Calculated properties

When Ag2ScF5 [Immm] (constrained to the Ag2AlF5 lattice) is calculated with DFT-r2SCAN (remark: without LO-TO splitting), the maximum zone-center phonon frequency (no LO-TO splitting) is 867 cm^-1.
We ran DFT-HSE06 on TaNbSi3C5 [P3m1] and found that its GH is 113.1 GPa, its Young's modulus E in the Hill approximation is 288.7 GPa, its single-crystal elastic constant C11 is 429.8 GPa, its single-crystal elastic constant C12 is 121.5 GPa, its single-crystal elastic constant C13 is 107.0 GPa and its single-crystal elastic constant C33 is 405.4 GPa.
When MnAu2 [I4/mmm] is calculated with MACE-MPA-0 (machine-learned potential), the enthalpy of formation is -0.14 eV atom⁻¹.
We ran DFT-PBEsol on Mg2ScPt3 [P4/mmm] and found that its frequency of the lowest Γ-point optical mode (negative values denote imaginary frequencies) is 83.38 cm^-1.
When FeIr5 [Cmmm] ([100] axis strained by +2.4%, remaining dimensions unchanged) is calculated with DFT-HSE06, the near-Fermi-level density of states (DOS, window half-width ≈ 0.4 eV) is 0.628 states/eV per atom, the largest single-site spin moment (m_max) is 3.698 Bohr magnetons, the energy relative to the unstrained structure is 12.69 meV per atom and the uniaxial stress (tension positive) is 12.01 GPa.
We ran SOGGA on NaCa2SbO [P4/mmm] and found that its enthalpy of formation is -1.63 eV atom⁻¹.
We ran DFT-r2SCAN on thortveitite-type indium germanate [C2/m] ((001) biaxial strain, ε∥ = +1.5%, ε⊥ = 0) (remark: doubtful: two programs disagree under PBEsol) and found that its maximum first-shell bond length around indium is 2.261 Å.
We ran r²SCAN+rVV10 on Ni2Al [Cmc21] (at 10 GPa) and found that its atomic volume is 11.0 Å³/atom.
We ran MS1 on Sn3Si5 [R3m] (under 4 GPa) and found that its atomic volume is 24.2 Å³/atom.
When RbNaZn2P2 [P-3m1] is calculated with DFT-HSE06, the enthalpy of formation is -0.49 eV atom⁻¹.
When Sc3ZnC [P63/m] is calculated with HISS, the theoretical band gap Eg is 0.00 eV.
We ran DFT-PBEsol on FeCuN [P4/nmm] (remark: without LO-TO splitting) and found that its maximum zone-center phonon frequency (no LO-TO splitting) is 498 cm^-1.
We ran DFT-r2SCAN on YInN2 [Pmn21] and found that its conduction-band effective mass is 0.27 m₀.
We ran LAK on Pt2Ag3Au3 [Fmmm] and found that its near-Fermi-level density of states (DOS, window half-width ≈ 0.4 eV) is 0.306 states/eV per atom.
We ran DFT-PBEsol on Cu2SiS2Te [Imm2] (under 4 GPa) (remark: doubtful) and found that its mean high-frequency relative permittivity is 10.59 and its directionally averaged long-wavelength refractive index is 3.254.
We ran PET-OMAD-S (machine-learned potential) on cubic cadmium sulphide [F-43m] (-1.5% strain applied along the [111] axis) and found that its atomic volume is 24.6 Å³/atom. Experimentally, unstrained CdS (F-43m) has a volume of 24.81 Å³/atom (diffraction).
When Ag5Co [P4/mmm] is calculated with DFT-r2SCAN, the enthalpy of formation is 0.17 eV atom⁻¹.
When Sr2Mg2Zn3AgSi4 [Cm] is calculated with DFT-r2SCAN (remark: doubtful: it includes the strain energy of another functional's geometry), the enthalpy of formation is -0.27 eV atom⁻¹.
When MgZn2S2Se [P3m1] is calculated with DFT-PBEsol, the atomic volume is 21.3 Å³/atom.
When Ti4AuGaC2 [P-6m2] is calculated with DFT-PBEsol, the atomic volume is 13.4 Å³/atom.
We ran DFT-r2SCAN on Ta5Rh [P4/mmm] and found that its near-Fermi-level density of states (DOS, window half-width ≈ 0.2 eV) is 0.769 states/eV per atom.
When Sc3AuGa3Si2 [P-62m] is calculated with LAK, the near-Fermi-level density of states (DOS, window half-width ≈ 0.2 eV) is 0.499 states/eV per atom.
We ran DFT (LDA) on InNbS4 [P2/c] and found that its atomic volume is 20.4 Å³/atom.
We ran PET-MAD-S 1.6 (machine-learned potential) on Sr2PdGe [Amm2] (remark: without LO-TO splitting) and found that its maximum zone-center phonon frequency (no LO-TO splitting) is 220 cm^-1.